Computed values

compound	symmetry	case	theory	remark	result	experiment
LaFeAl2O6	I-42m	-	PET-OMat-S (machine-learned potential)	not the ground state	volume 10.3 Å³/atom	-
MgZn6O7	No. 160	-	rigid-ion Morse (force field)	-	elastic constant C44 31.90 GPa	-
Nb2CAs MAX phase	-	biaxially strained by +1.5% in the (0001) plane	DFT-LDA	-	density of states within about 0.2 eV of the Fermi level 0.336 states/eV per atom	-
Cu2In2S3Se	No. 5	-	mBJ	-	hole mass (harmonic mean over directions) 0.473 m_e	-
double perovskite Ba2CaIrO6	-	-	r2SCAN meta-GGA	not the ground state	net moment 0.00 μB/atom	-
V3C2F	No. 115	+2.4% (001) biaxial strain, out-of-plane dimension fixed	PET-OMat-S (machine-learned potential)	-	energy relative to the unstrained cell 537.4 meV/atom; mean in-plane stress, positive in tension 7.195 GPa	-
Ta3NbO10	No. 99	-	MACE-MPA-0 (machine-learned potential)	-	volume 19.1 Å³/atom	-
PbSi5C6	No. 156	-	PBE0	-	theoretical smallest direct gap 2.583 eV	-
HfZr2MoO8	No. 115	-	SevenNet-0 (machine-learned potential)	-	bulk modulus 171 GPa	-
CaIn2Si2	No. 99	+1% [001] uniaxial strain	DFT (PBEsol)	-	volume 27.2 Å³/atom	-
TiSi (titanium monosilicide)	No. 65	-	DFT (PBEsol)	-	density of states within about 0.2 eV of the Fermi level 0.539 states/eV per atom; mean Fermi velocity 4.411 10⁵ m/s; shear modulus (Hill average) 60.00 GPa; Young's modulus (Hill average) 158.1 GPa; Poisson's ratio (Hill average) 0.317; longitudinal speed of sound in a polycrystal 7.080 km/s	TiSi (Pnma): Young's modulus = 255 GPa (polycrystal, nanoindentation at 50 mN)
Sr2MnFeO6	No. 123	-	WC	-	density of states within about 0.2 eV of the Fermi level 0.236 states/eV per atom; spin polarisation near the Fermi level 22.79 %; largest spin moment on one atom 2.737 μB	-
W3GeSi5	No. 42	uniaxial [001] strain of -3%, laterally clamped	WC	doubtful	density of states within about 0.2 eV of the Fermi level 0.081 states/eV per atom	-
AlInSb2	Ima2	-	DFT (PBE)	doubtful: it includes the strain energy of another functional's geometry	energy relative to the P-4m2 order 3.195 meV/atom	-
GeTiO3	No. 221	-	revPBE	doubtful	hole mass (harmonic mean over directions) 1.495 m_e	-
B1 tantalum carbide	-	-	DFT (PBE)	-	density of states within about 0.2 eV of the Fermi level 0.322 states/eV per atom; mean Fermi velocity 9.436 10⁵ m/s	-
Ag	Fm-3m	-	DFT (PBE)	-	density of states at the Fermi level 0.278 states/eV per atom; mean Fermi velocity 13.95 10⁵ m/s; shear modulus (Hill average) 27.77 GPa; Young's modulus (Hill average) 75.72 GPa; elastic constant C44 41.99 GPa; transverse speed of sound in a polycrystal 1.664 km/s	shear modulus = 28.6 GPa, Young's modulus = 82.7 GPa (isotropic), C44 = 46 GPa (cubic, single crystal, 298 K), transverse speed of sound = 1.61 km/s (polycrystal, 295 K)
Ta8Nb2C5	C2/m	-	DFT (PBEsol)	-	energy of formation -0.64 eV/atom	-
wurtzite GaN	P63mc	at 1.5 GPa	GW (G₀W₀@PBE)	-	theoretical smallest direct gap 2.521 eV	GaN (2H, P63mc) at ambient pressure: band gap = 3.39 eV (direct)
Nb2HfCN2	No. 139	-	SCAN	doubtful: it includes the strain energy of another functional's geometry	energy of formation -1.18 eV/atom	-
Sc2InGaAl2N6	No. 5	-	DFT (PBEsol)	-	lattice constant a 5.346 Å; lattice constant b 9.169 Å; lattice constant c 5.343 Å; density 5.567 g/cm³; mean distance to the nearest neighbour 2.089 Å; β of the conventional cell 110.0 °	-
Ni2CoPd	No. 187	-	EAM (force field)	without LO-TO splitting	top optical phonon 293 cm-1	-
PbC3	No. 115	using the GeC3 cell parameters	DFT (PBE)	-	mean distance to the nearest neighbour 1.695 Å; mean distance from the Pb site to its 4 nearest neighbours 2.044 Å	-
YScN2	No. 123	-4.5% [100] uniaxial strain	PET-OMat-S (machine-learned potential)	-	energy relative to the unstrained cell 28.56 meV/atom; uniaxial stress, positive in tension -15.68 GPa	-
Ru2CoNiSi8	No. 10	-	DFT-LDA	-	energy of formation -0.44 eV/atom	-
berndtite (tin disulfide)	No. 164	-	GW (G₀W₀@PBE)	-	theoretical band gap 2.07 eV	band gap = 2.1 eV (berndtite)
CoAuCu2Zn4	Pmmm	-	WC	-	density of states within about 0.2 eV of the Fermi level 0.440 states/eV per atom	-
HfZrCN	No. 160	biaxially strained by -0.75% in the (0001) plane	PET-OMAD-S (machine-learned potential)	-	volume 11.9 Å³/atom	-
VNbO4	No. 113	biaxially strained by -0.8% in the (110) plane	DFT (PBEsol)	-	volume 10.6 Å³/atom	-
Ge3Si2	No. 160	-	DFT (PBE)	-	volume 22.8 Å³/atom	-
NiZnO4	Amm2	-	DFT-LDA	-	energy of formation -0.91 eV/atom	-
Pt3Se4Te2	P-3m1	+1.5% biaxial strain in the (0001) plane, other dimensions held	PBE+D3(BJ)	doubtful: the k-mesh, or the interpolation on it, may be too coarse	density of states within about 0.2 eV of the Fermi level 0.302 states/eV per atom	-